First-principles data

Sr₃ScInSb₄ (space group Cc); r²SCAN; magnetic moment per atom: 0.00 μB per atom
CdInTiF₆ (space group P1); r²SCAN+U; volume per atom: 18.9 A^3/atom
CuTe (space group P4/nmm), spin-restricted; r²SCAN+rVV10; ρ: 7.00 g cm⁻³; cohesive energy (E_coh): 3.39 eV/atom; DOS at E_F: 0.506 per eV per atom [measured: CuTe (Pmmn): cohesive energy 578 kJ/mol (heats of formation); CuTe (vulcanite, Pmmn): density 7.1 g/cm³ (calculated from unit cell, X-ray)]
La4NiMn3O12 (space group P-1); r²SCAN+U; largest local moment: 3.83 μ_B; magnetization: 0.64 T; FM stabilisation energy against the most favourable competing order: 19 meV per magnetic atom
SnSb₂Se₃S (space group Pm); r²SCAN+rVV10; magnetic moment per atom: 0.00 μB per atom
Ag2Cd2Te3 (space group R-3m); r²SCAN; magnetic moment per atom: 0.00 μB per atom
NiPd₃Si₄(012) surface (space group P2₁/m), spin-restricted; r²SCAN; work function φ: 4.80 eV
Ag₂MgSiS₄ (space group I4̄2m); HSE; calculated energy gap: 2.63 eV
LiHfPtAl (space group F-43m); HSEsol; magnetic moment per atom: 0.00 μB per atom
LaFeGe (space group P6̄m2); r²SCAN; volume per atom: 23.0 A^3/atom
LiCuMg3Ni3O8 (space group C2/m); r²SCAN+U; bulk modulus: 176 GPa
ordered Sr₀.₅Ca₀.₅AuAs (space group P3̄m1); r²SCAN+rVV10; magnetic moment per atom: 0.00 μB per atom
Li₃OBr antiperovskite; r²SCAN; volume per atom: 12.3 A^3/atom [measured: volume 13.35 Å³/atom (diffraction)]
Ni₅Rh₆Be₅ (space group P4/mmm); r²SCAN; ρ: 9.18 g cm⁻³; signed distance to the hull of all other phases (positive above): 43 meV/atom; cohesive energy (E_coh): 5.03 eV/atom; DOS at E_F: 0.77 per eV per atom
PS3 (space group C2); r²SCAN+rVV10; ρ: 2.19 g cm⁻³; signed distance to the hull of all other phases (positive above): 57 meV/atom; cohesive energy (E_coh): 3.33 eV/atom
WO₃ (space group R3c); HSE06, on r²SCAN+rVV10's cells; strain-induced change in E_g (HSE06, 1% in-plane tension): -84 meV